DFT results

Calculations on SrBi₁₂Sc₁₀HfO₃₆ (P1, #1) with r2SCANh yield a calculated electronic band gap of 3.5 eV.
With HSE06, we obtain for Be₂Si₃CN₄ (Cmc2₁, #36) a calculated electronic band gap of 4.4 eV.
Calculations on Fe6AlB6 (Cmmm) with r²SCAN yield a calculated electronic band gap of 0.0 eV.
Calculations on cadmium orthosilicate (Cd₂SiO₄) (R3̄, #148) with HSE06 yield a calculated electronic band gap of 3.4 eV.
Calculations on chalcopyrite copper aluminum ditelluride with r²SCAN yield a calculated electronic band gap of 1.6 eV. When CuAlTe2 (I-42d) is measured, the band gap is 2.06 eV (approximate).
With HSE06, we obtain for SrCu₂O₄ (I4₁/amd, #141) a calculated electronic band gap of 2.8 eV.
With HSE06, we obtain for LiHg₂AlO₄ (Pc, #7) a calculated electronic band gap of 3.1 eV.
Calculations on Sr5Ce2O8 (Cmcm) with HSE06 yield a calculated electronic band gap of 2.3 eV.
With r²SCAN, we obtain for Ti₃Ru₃AlBi (I4̄m2, #119) a calculated electronic band gap of 0.0 eV.
With HSE06, we obtain for PbSn₂I₆ (P3̄1m, #162) a calculated electronic band gap of 2.6 eV.
With HSE06, we obtain for RbY₇Te₂₀ (C222₁, #20) a calculated electronic band gap of 0.5 eV.
Calculations on CuInGeS₄ (I4̄, #82) with HSE06 yield a calculated electronic band gap of 2.3 eV.
With r²SCAN, we obtain for magnesium antimonate (MgSb₂O₆) (P4₂/mnm, #136) a calculated electronic band gap of 2.1 eV. Experimentally, it has an optical gap of 4.3 eV (powder, optical).
Calculations on Al₄SnO₈ (P1̄, #2) with HSE06 yield a calculated electronic band gap of 4.8 eV.
With HSE06, we obtain for AgGaSi₃H₂Br₃ (P1̄, #2) a calculated electronic band gap of 2.7 eV.
Calculations on Mg₁₅PtO₁₆ (P4₂/mmc, #131) with r2SCAN0 yield a calculated electronic band gap of 4.4 eV.
Calculations on bismuth antimonate (BiSbO₄) (Pnna, #52) with HSE06 yield a calculated electronic band gap of 4.2 eV.
Calculations on In3AlAs4 (P-43m) with DD-RSH-CAM with spin-orbit coupling yield a calculated electronic band gap of 1.0 eV.
Calculations on Cd₄SeS₃ (Pm3̄m, #221) with HSE06 yield a calculated electronic band gap of 0.8 eV.
With HSE06+D3, we obtain for AgCuI₂ (I4̄2d, #122) a calculated electronic band gap of 2.5 eV.
Calculations on AgBeAlTe₃ (Cm, #8) with HSE06 yield a calculated electronic band gap of 1.9 eV.
Calculations on Mo₁₇TcS₃₆ (Amm2, #38) with r2SCAN+rVV10 yield a calculated electronic band gap of 0.3 eV.
With HSE06, we obtain for ErAuO₂ (R3̄m, #166) (remark: 4f levels left out) a calculated electronic band gap of 3.5 eV.
With HSE06, we obtain for Li₇MgSi₈O₇N₉ (P1, #1) a calculated electronic band gap of 5.6 eV.